RbTbMo2O8 (C2/c) was studied in hybrid DFT (HSE06) (remark: 4f levels left out), where its calculated least direct gap equals 4.85 eV and its calculated band gap with spin-orbit coupling equals 4.83 eV. tetragonal Al2GeN4Zn (No. 121) was studied in hybrid DFT (HSE06), where its formation energy equals -0.9 eV/atom. Within DFT (r2SCAN), the (332) surface of Ta4GaB (P4/nbm) is found to have a work function of 4.4 eV. AuScO2 (P63/mmc) was studied in DFT (r2SCAN), where its electronic permittivity by r2SCAN equals 6.59. TbTi4N6 (C2/m) was studied in DFT (r2SCAN), where its density equals 5.73 g/cm³, its energy above competing phases equals 78 meV/atom and its states at Fermi level equals 0.17 per eV per atom. A (001)-oriented surface of monoclinic BMn6P (No. 5) was studied in RPBE, where its adsorption energy of N by RPBE equals -0.88 eV. orthorhombic tantalum dinitride (No. 54) was studied in DFT (r2SCAN), where its largest atomic moment equals 0.24 μB, its magnetisation equals 0.00 T and its size of the spin polarisation at Fermi level equals 0.00 %. A (121)-oriented surface of tetragonal Co4Zn (No. 87) was studied in RPBE, where its adsorption energy of H by RPBE equals -0.47 eV, its adsorption energy of OH by RPBE equals -0.13 eV and its adsorption energy of H less that of OH by RPBE equals -0.34 eV. tetragonal LaN4Zr4 (No. 87) was studied in DFT (r2SCAN), where its shear modulus equals 109 GPa and its Young's modulus equals 271 GPa. A (010)-oriented surface of orthorhombic Ru6Sc5V (No. 65) was studied in DFT (r2SCAN), where its surface energy equals 2.0 J/m2. As measured, Cd5SeTe4 (alloy, F-43m) has a band gap of 1.43 eV (photoluminescence). orthorhombic Cd5SeTe4 (No. 44) was studied in DD-r2SCANH with spin-orbit coupling, where its calculated band gap equals 1.5 eV. A (011)-oriented surface of monoclinic disilver dimolybdate (No. 14) was studied in DFT (r2SCAN), where its surface energy equals 0.4 J/m2. calcite-type iron(III) borate (No. 167) was studied in a search for hops corrected in HSE06 (with a learned potential, which alone relaxed some or all structures), where its migration barrier for interstitial H in all three directions, by HSE06 equals 0.946 eV. Within DFT (r2SCAN), a (101)-oriented surface of tetragonal AgGaO4Zn2 (No. 121) (remark: with the H2O split) is found to have an adsorption energy of H2O on a metal or metalloid ion of -1.65 eV and an adsorption energy of CO on a metal or metalloid ion less that of H2O of 0.63 eV. A (11-20)-oriented surface of hexagonal Ge3NbO9Rb (No. 188) was studied in DFT (r2SCAN) (remark: perhaps lowered by a distortion), where its surface energy equals 1.3 J/m2. When BiNbO4 (P-1) is measured, the optical gap is 3.36 eV (at an unstated temperature, by diffuse reflectance, on a polycrystal). triclinic bismuth orthoniobate (No. 2) was studied in hybrid DFT (HSE06), where its calculated least direct gap equals 3.85 eV and its calculated band gap with spin-orbit coupling equals 3.68 eV. tetragonal Nb4Sb2VZn (No. 140) was studied in DFT (r2SCAN), where its formation energy equals -0.3 eV/atom. orthorhombic Br2FLa2N (No. 72) (gap: G0W0, wavelength: 589, thickness: 500) was studied in r2SCAN with independent particles and G0W0's gap, where absorption reaches 1 per μm (remark: 0.83 eV above the gap), where its photon energy at which absorption reaches 1 per μm equals 5.53 eV. Within r2SCAN+rVV10, BaAs2P (C2/m) is found to have a density of 4.95 g/cm³, an energy above competing phases of 11 meV/atom and a cohesive energy of 3.78 eV/atom. A neutral vacancy on the O sublattice in liberite (lithium beryllium silicate) was studied in DFT (r2SCAN), where its change of the net moment by a vacancy equals 0.00 μB. As measured, MnS (Fm-3m) has a volume of 17.82 Å³/atom (diffraction). Within r2SCAN+rVV10, alabandite (manganous sulfide) is found to have a volume of 17 Å³/atom. Within DFT (r2SCAN), the (112) surface of La2Pt4AlSi3 (P-4m2) is found to have a surface energy of 1.3 J/m2. Within DFT (r2SCAN), a (021)-oriented surface of orthorhombic Ni2PPd (No. 63) (NM calculation) is found to have a surface energy of 1.7 J/m2. HfWO4 (Cmmm) was studied in DFT (r2SCAN) (remark: the magnetic order is undecided), where its largest atomic moment equals 0.94 μB, its magnetisation equals 0.32 T, its size of the spin polarisation at Fermi level equals 100 % and its lead of parallel spins over the best other order equals -2 meV per magnetic atom. pyrochlore terbium titanate was studied in HSEsol (remark: 4f moments left out), where its net magnetic moment equals 0.0 μB/atom. Within DFT (r2SCAN), a (001)-oriented surface of tetragonal Sc5SiTe4 (No. 87) is found to have an adsorption energy of whole H2 in r2SCAN of -0.21 eV. Within DFT (r2SCAN), a (11-20)-oriented surface of hexagonal GeNi2Sc (No. 194) is found to have an adsorption energy of O by r2SCAN of -1.955 eV. hexagonal Mo3Te3Tl (No. 176) was studied in DFT-PBEsol, where its formation energy equals -0.3 eV/atom. cubic Pb31Se32V (No. 221) was studied in hybrid DFT (HSE06), where its calculated band gap equals 0.6 eV. A (01-11)-oriented surface of trigonal diyttrium dioxide sulfide was studied in band alignment in G0W0 (on r2SCAN's bands), where its ionisation energy by G0W0 equals 6.75 eV and its electron affinity by G0W0 at the most stable face equals 1.84 eV. Within HSE06 without dispersion (on r2SCAN+rVV10's structures), orthorhombic AsO4P (No. 62) (scheme: MBD-FI, parts: layers) is found to have an exfoliation energy in HSE06 without a dispersion term of 27.8 meV/Å². Within DFT (r2SCAN), the (201) surface of SrCu4Ag (Cmmm) is found to have a work function of 3.4 eV.